DFT (PBE) predicts that CNa4S2Zn2 in P4/mmm, tetragonal has a volume of 19 A^3/atom. PET-OMat-S (machine-learned potential) predicts that MoO5W in I4mm, tetragonal (at 3 GPa) has a volume of 18 A^3/atom. DFT (PBE) predicts that Ni4PtSi10 in Immm, orthorhombic has a volume of 14 A^3/atom. rev-vdW-DF2 gives Mo3Te8W in Pmm2, orthorhombic (+0.5% uniaxial strain along [100]) a volume of 25 A^3/atom. PBE+D3 gives wurtzite BeSe in P63mc, hexagonal a volume of 17 A^3/atom. SevenNet-0 (machine-learned potential) gives Ca2FeO6Ta in P4/mmm, tetragonal a volume of 13 A^3/atom. Experimentally, FK (Fm-3m) at ambient pressure has a volume of 19.11 Å³/atom (diffraction). PET-MAD-S 1.6 (machine-learned potential) gives FK in Fm-3m, cubic (at 5 GPa) a volume of 17 A^3/atom. DFT (PBEsol) gives NbO10Ta3 in Amm2, orthorhombic (-3.6% biaxial strain in the (001) plane) a volume of 16 A^3/atom. r2SCAN meta-GGA predicts that Mo3N4Zr in P-6m2, hexagonal (P3m1 order with 6% unlike pairs) has a volume of 11 A^3/atom. DFT-LDA predicts that GaIn5N6 in P3m1, trigonal (-0.5% uniaxial strain along [0001]) has a volume of 15 A^3/atom. DFT (PBEsol) gives Si8Ti2VZr in Pmm2, orthorhombic a volume of 14 A^3/atom. PET-OMat-S (machine-learned potential) predicts that FeMnNiPt in Pmmm, orthorhombic (-3% uniaxial strain along [100]) has a volume of 13 A^3/atom. bond-order (force field) gives Cd3Se2Te in Cmc21 (-1% biaxial strain in the (010) plane) a volume of 29 A^3/atom. In experiments on Ba2N (R-3m), the volume is 35.03 Å³/atom (293 K, diffraction). r2SCAN+D3(BJ) predicts that Ba2N in R-3m, rhombohedral has a volume of 35 A^3/atom. DFT (PBE) predicts that S3W in P6/mmm, hexagonal (at 8 GPa) has a volume of 25 A^3/atom. When PbPt (P63/mmc) is measured, the volume is 21.49 Å³/atom (diffraction). DFT (PBE) gives NiAs-type PbPt a volume of 23 A^3/atom. When O3SiZn (C2/c) is measured, the volume is 11.05 Å³/atom (diffraction). rigid-ion Morse (force field) gives O3SiZn in Ibam, orthorhombic (started as C2/c) a volume of 14 A^3/atom. In experiments on BaS (Fm-3m), the volume is 32.58 Å³/atom (diffraction). PET-OMat-S (machine-learned potential) gives rock-salt BaS in Fm-3m, cubic a volume of 34 A^3/atom. PBE+D3(BJ) predicts that Bi2SeTe2 in R3m, rhombohedral (+0.8% uniaxial strain along [1-100]) has a volume of 32 A^3/atom. r2SCAN meta-GGA gives O8Si3Sn in Immm, orthorhombic a volume of 9 A^3/atom. PET-OMat-S (machine-learned potential) predicts that Ba2FeMnO6 in P4/mmm, tetragonal (-1.6% uniaxial strain along [100]) has a volume of 13 A^3/atom. r2SCAN meta-GGA predicts that MgTe3Zn2 in Cm, monoclinic (+1% uniaxial strain along [100]) has a volume of 30 A^3/atom. vdW-DF-cx gives Ta4WTiC6 in C2/m (+1.2% biaxial strain in the (100) plane) a volume of 11 A^3/atom. In experiments on PW (Pnma), the volume is 14.39 Å³/atom (diffraction). DFT (PBE) predicts that PW in P-6m2, hexagonal has a volume of 15 A^3/atom. As measured, unstrained CsO8P2Sb (P-3) has a volume of 15.50 Å³/atom (293 K, diffraction). DFT (PBEsol) gives CsO8P2Sb in P-3, trigonal (-1.6% uniaxial strain along [0001]) a volume of 15 A^3/atom. As measured, AsB (F-43m) has a volume of 13.63 Å³/atom (diffraction). DFT (PBE) gives wurtzite AsB in P63mc, hexagonal a volume of 14 A^3/atom. SevenNet-l3i5 (machine-learned potential) predicts that GeN8Si4Sn in P1, triclinic (-1.2% uniaxial strain along [100]) has a volume of 11 A^3/atom. In experiments on unstrained GePt (Pnma), the volume is 16.08 Å³/atom (diffraction). DFT (PBE) predicts that orthorhombic GePt (+2% uniaxial strain along [010]) has a volume of 17 A^3/atom. DFT (PBEsol) predicts that AlW3 in Fm-3m, cubic has a volume of 15 A^3/atom. CHGNet 0.3.0 (machine-learned potential) predicts that Cu2Ir in P-3m1, trigonal (-1.5% biaxial strain in the (0001) plane) has a volume of 13 A^3/atom. DFT (PBE) predicts that MoRuSe2Te2 in P2/m, monoclinic (at 1 GPa) has a volume of 22 A^3/atom. rev-vdW-DF2 gives GaAlBN3 in P3m1 a volume of 14 A^3/atom.